{"compound": "tetragonal Bi2Pd2Ba", "space_group": "P4/mmm, No. 123", "method": "PBEsol", "average volume per atom [Å^3/atom]": 26.7}
{"compound": "monoclinic Mo2ZrS6", "space_group": "Cm, No. 8", "method": "optB88-vdW", "average volume per atom [Å^3/atom]": 19.5}
{"compound": "CuAgO", "space_group": "Cmme", "method": "r2SCAN", "average volume per atom [Å^3/atom]": 15.1}
{"compound": "orthorhombic Ag3Cl2Br", "space_group": "Immm, No. 71", "method": "PBE", "average volume per atom [Å^3/atom]": 23.0}
{"compound": "tetragonal BiCe2O2", "space_group": "I4/mmm, No. 139", "measured": "volume = 22.35 Å³/atom (diffraction)", "method": "MACE-MPA-0 (machine-learned potential)", "average volume per atom [Å^3/atom]": 21.2}
{"compound": "hexagonal AgCo", "space_group": "P-6m2, No. 187", "method": "PBEsol", "average volume per atom [Å^3/atom]": 13.8}
{"compound": "Hf2SiGe", "space_group": "Pmmm", "method": "PBEsol", "average volume per atom [Å^3/atom]": 17.6}
{"compound": "tetragonal HfO2", "space_group": "P42/nmc, No. 137", "measured": "HfO2 (P21/c): volume = 11.53 Å³/atom (diffraction)", "method": "PBEsol", "average volume per atom [Å^3/atom]": 10.9}
{"compound": "rhombohedral ordered InP0.8Sb0.2", "space_group": "R3m, No. 160", "method": "PBEsol", "average volume per atom [Å^3/atom]": 27.1}
{"compound": "InAuNiSn", "space_group": "P3m1", "method": "MACE-MPA-0 (machine-learned potential)", "average volume per atom [Å^3/atom]": 20.4}
{"compound": "B2 CsBr", "method": "SevenNet-l3i5 (machine-learned potential)", "average volume per atom [Å^3/atom]": 42.4}
{"compound": "cubic NaH", "space_group": "Fm-3m, No. 225", "measured": "volume = 14.53 Å³/atom (diffraction)", "method": "r2SCAN", "average volume per atom [Å^3/atom]": 13.7}
{"compound": "monoclinic V4LiNa3O12", "space_group": "C2, No. 5", "method": "PBEsol", "average volume per atom [Å^3/atom]": 13.3}
{"compound": "hexagonal ordered GaTe0.5Se0.5", "space_group": "P63mc, No. 186", "method": "PET-OMat-S+D3(BJ) (machine-learned potential)", "average volume per atom [Å^3/atom]": 27.2}
{"compound": "tetragonal CdTi", "space_group": "P4/nmm, No. 129", "measured": "volume = 18.88 Å³/atom (diffraction)", "method": "PET-OMat-S (machine-learned potential)", "average volume per atom [Å^3/atom]": 19.3}
{"compound": "fluorite CdF2", "measured": "volume = 13.03 Å³/atom (diffraction)", "method": "PBE", "average volume per atom [Å^3/atom]": 13.8}
{"compound": "rhombohedral Ga2O3", "space_group": "R3m, No. 160", "measured": "Ga2O3 (C2/m): volume = 10.44 Å³/atom (273 K, diffraction)", "method": "PBEsol", "average volume per atom [Å^3/atom]": 10.3}
{"compound": "body-centered cubic Pb", "measured": "Pb (Fm-3m): volume = 30.32 Å³/atom (diffraction)", "method": "rSCAN", "average volume per atom [Å^3/atom]": 31.1}
{"compound": "Li2BiNbO6", "space_group": "R-3", "method": "r2SCAN", "average volume per atom [Å^3/atom]": 11.2}
{"compound": "rock-salt SnTe", "measured": "volume = 31.45 Å³/atom (diffraction)", "method": "r²SCAN+rVV10", "average volume per atom [Å^3/atom]": 31.7}
{"compound": "zinc-blende CdTe", "space_group": "F-43m, No. 216", "measured": "volume = 34.01 Å³/atom (diffraction)", "method": "PBE", "average volume per atom [Å^3/atom]": 36.4}
{"compound": "tetragonal AuSrSi3", "space_group": "I4mm, No. 107", "method": "r2SCAN", "average volume per atom [Å^3/atom]": 19.4}
{"compound": "tetragonal SnAgLiAs2", "space_group": "P-4m2, No. 115", "method": "PBE", "average volume per atom [Å^3/atom]": 23.7}
{"compound": "rock-salt CaTe", "space_group": "Fm-3m", "measured": "volume = 31.93 Å³/atom (diffraction)", "method": "LDA", "average volume per atom [Å^3/atom]": 30.0}